DFT results

HSEsol predicts that Ti3GeC2 MAX phase has a volume per atom of 11.8 A^3/atom.
DFT-PBE gives pyrite-type OsTe2 a volume per atom of 22.6 A^3/atom. Experimentally, it has a volume of 21.81 Å³/atom (diffraction).
MS2 gives alpha-Sb2Te3 a volume per atom of 33.0 A^3/atom. As measured, Sb2Te3 (R-3m) has a volume of 31.97 Å³/atom (302 K, diffraction).
DFT-HSE06 predicts that C40 VSi2 (space group P6422) has a volume per atom of 12.4 A^3/atom. In experiments on it, the volume is 12.82 Å³/atom (diffraction).
SCAN predicts that tetragonal Na3SbS4 (space group P-421c) has a volume per atom of 22.9 A^3/atom. Experiment gives it a volume of 23.39 Å³/atom (diffraction).
r2SCAN+D3 predicts that AgAuTe4 (space group P2/c) has a volume per atom of 28.4 A^3/atom. Experimentally, it has a volume of 27.81 Å³/atom (diffraction).
MS2 predicts that CaAlSiN3 (space group Cc, No. 9) has a volume per atom of 11.7 A^3/atom.
DFT-r2SCAN gives vacancy-ordered double perovskite Cs2SnBr6 (space group Fm-3m) a volume per atom of 36.9 A^3/atom.